First-principles data

At the r2SCAN+rVV10 level, TlVMo₃S₈ [P6₃/mmc] shows a V/N of 22 A^3/atom.

According to DFT-PBE, MnRhGe [Pnma] has a V/N of 15 A^3/atom. Measurements on MnRhGe (Ima2) find a volume of 14.71 Å³/atom (diffraction).

At the r2SCAN+rVV10 level, K₂NiI₆ [Fm3̄m] shows a V/N of 36 A^3/atom.

According to r2SCAN+U, TaVO₄ [I4₁md] has a V/N of 11 A^3/atom.

According to DFT (r2SCAN), Mn₂CoGe [Imm2] has a V/N of 13 A^3/atom.

At the DFT (r2SCAN) level, NaFe₂AsN [Cmcm] shows a V/N of 15 A^3/atom.

At the DFT (r2SCAN) level, LiEuOs₄P₄ [P4/mmm] shows a V/N of 16 A^3/atom.

At the DFT-PBE level, FeF4 [P-1] shows a V/N of 17 A^3/atom.